First-principles data

## Sr2Ta2O7 (space group Cmc2_1), (001) plane strained biaxially by +1%
PBEsol results
volume: 14.1 Å³/atom
measured: unstrained Sr2Ta2O7 (Cmc21): volume = 13.84 Å³/atom (diffraction)